PBEsol predicts that Nb2TaAu2 (I4/mmm) (remark: without LO-TO splitting) has a top optical phonon of 208 cm-1. GFN1-xTB (tight binding) gives a two-dimensional crystal of TiSSe (uniaxial strain of +4% in the sheet plane, transverse to the shortest primitive vector, no Poisson relaxation) (remark: without LO-TO splitting) a top optical phonon of 294 cm-1. SevenNet-0+D3(BJ) (machine-learned potential) gives TiAs₂O₆F₂ (P3̄m1) (remark: without LO-TO splitting) a top optical phonon of 973 cm-1. r2SCAN gives Ti3IrN (Pm-3m) (remark: without LO-TO splitting) a top optical phonon of 675 cm-1. PET-OMat-S (machine-learned potential) predicts that Ga₂BP₂As (I4̄m2) (remark: without LO-TO splitting) has a top optical phonon of 622 cm-1. PBEsol gives Tl₄CdHgS₄ (P2/m) (remark: without LO-TO splitting) a top optical phonon of 357 cm-1. PET-OMAD-S+D3(BJ) (machine-learned potential) predicts that XeF₄ (I4/m) (at 8 GPa) (remark: without LO-TO splitting) has a top optical phonon of 537 cm-1. HSE06 gives SiC (P3̄m1) (remark: without LO-TO splitting) a top optical phonon of 971 cm-1. Measurements on SiC (3C (zinc blende), F-43m) find a highest zone-centre phonon of 797.5 cm⁻¹ (292 K, FTIR reflectance).